Calculated properties

- ordered GaAs₀.₆₂₅Sb₀.₃₇₅ (space group R3m): PET-OMAD-S (machine-learned potential) average lattice thermal conductivity at 300 K 13.85 W m⁻¹ K⁻¹, κ_lat ⊥ c at 300 K 15.65 W m⁻¹ K⁻¹, κL,c(300 K) 10.25 W m⁻¹ K⁻¹, orientation-averaged phonon thermal conductivity at 300 K for isotopically pure material 14.05 W m⁻¹ K⁻¹
- Ti3In5 (space group Pmmm): r²SCAN average DOS within approximately ±0.2 eV of the Fermi level 0.543 states/eV per atom
- Hf4ZnGeC2 (space group P-6m2): optB86b-vdW (remark: doubtful: the average over energy may be far from the value at the Fermi level itself, and can even change the other way) average DOS within approximately ±0.2 eV of the Fermi level 0.458 states/eV per atom
- Ga₂MgSe₄ (space group R-3m): mTASK electron effective mass 0.20 m₀
- Cl₆GeKLi (space group F-43m): r2SCANh theoretical lowest direct band-gap energy E_dir 3.063 eV
- ClLa₂N (space group R-3m): r²SCAN E_form -1.86 eV atom⁻¹
- orthorhombic perovskite InO₃Y, +1.5% (001) biaxial strain: rev-vdW-DF2 theoretical band gap Eg 2.65 eV [measured: unstrained InO3Y (P63cm): band gap = 3.8 eV (powder, diffuse reflectance edge)]
- Bi₂NaO₆Ta (space group R3), +1.5% (10-10) biaxial strain: r²SCAN static relative permittivity 27.8